Calculated properties

Q: What does r²SCAN give for monoclinic ordered Sr₁.₅Ca₃.₅Pt₂ in C2/m?
A: The volume per atom is 30.1 A^3/atom.

Task: estimate the r2SCAN+U+rVV10 result for tetragonal MnSn₂Cl₆ in P4₂/mnm.
Answer: volume per atom 28.1 A^3/atom

Task: estimate the r²SCAN result for tetragonal Ca₂Ir₄InGe₃ in P4̄m2.
Answer: volume per atom 18.7 A^3/atom

Task: estimate the r2SCAN+rVV10 result for orthorhombic ordered La₂AsTe₀.₅S₀.₅ in Imma.
Answer: volume per atom 29.5 A^3/atom

Task: estimate the r2SCAN+rVV10 result for KCaScCl6 in P-31c.
Answer: volume per atom 28.9 A^3/atom

Experiment gives Ca2SnO4 (Pbam) a volume of 13.02 Å³/atom (diffraction).
Task: estimate the r²SCAN result for tetragonal Ca₂SnO₄ in P4₂/ncm.
Answer: volume per atom 13.6 A^3/atom

Q: What does r²SCAN give for hexagonal Ca₆RuGa₂ in P6̄2m?
A: The volume per atom is 27.9 A^3/atom.

As measured, CoMoO3(SeO3)·H2O (P-1) has a volume of 11.26 Å³/atom (293 K, diffraction).
Q: What does r2SCAN+U give for triclinic CoMoO₃(SeO₃)·H₂O in P1̄?
A: The volume per atom is 11.3 A^3/atom.

Experimentally, LiScSiO4 (Pnma) has a volume of 10.70 Å³/atom (diffraction).
Task: estimate the r²SCAN result for olivine-type LiScSiO₄.
Answer: volume per atom 10.7 A^3/atom

Task: estimate the r²SCAN result for tetragonal PdAu₅Bi₄ in I4.
Answer: volume per atom 22.9 A^3/atom

When CeRh2B2C (I4/mmm) is measured, the volume is 12.52 Å³/atom (diffraction).
Task: estimate the r²SCAN result for tetragonal CeRh₂B₂C in I4/mmm.
Answer: volume per atom 12.5 A^3/atom

Task: estimate the r²SCAN result for tetragonal Mn₂FeB₂ in P4/mbm.
Answer: volume per atom 8.9 A^3/atom

Q: What does r²SCAN give for hexagonal Sc₂Mn₁₂GaGe₁₁ in P6̄m2?
A: The volume per atom is 14.2 A^3/atom.

Q: What does r²SCAN give for tetragonal DyFe₂B₂ in I4/mmm?
A: The volume per atom is 11.8 A^3/atom.

Task: estimate the r²SCAN result for rhombohedral YMg₂Ti₃S₈ in R3̄m.
Answer: volume per atom 21.1 A^3/atom

Task: estimate the r²SCAN result for tetragonal Y₂Sc₂Sn₂C in I4/mmm.
Answer: volume per atom 23.1 A^3/atom

Task: estimate the r²SCAN result for hexagonal Ta₅Si₃N in P6₃/mcm.
Answer: volume per atom 14.3 A^3/atom

Task: estimate the r²SCAN result for rhombohedral La₃MnFe₈ in R3m.
Answer: volume per atom 16.7 A^3/atom

Q: What does r²SCAN give for Rb3Pa2O5F2 in I4/mmm?
A: The volume per atom is 18.9 A^3/atom.

Experimentally, Ba3FeS5 (Pnma) has a volume of 27.94 Å³/atom (diffraction).
Q: What does r2SCAN+rVV10 give for orthorhombic Ba₃FeS₅ in Pnma?
A: The volume per atom is 26.7 A^3/atom.

Q: What does r²SCAN give for tetragonal GaGe₄V₂₀S₄₀ in I4̄?
A: The volume per atom is 18.0 A^3/atom.

Q: What does r²SCAN give for hexagonal ZrMnP in P6̄2m?
A: The volume per atom is 15.3 A^3/atom.

Q: What does r²SCAN give for rhombohedral CaAgAu₂Zn₄ in R3̄m?
A: The volume per atom is 18.3 A^3/atom.

Q: What does r2SCAN+rVV10 give for triclinic C₂H₁₂F₆N₂O₆P₂U₂ in P1̄?
A: The volume per atom is 9.8 A^3/atom.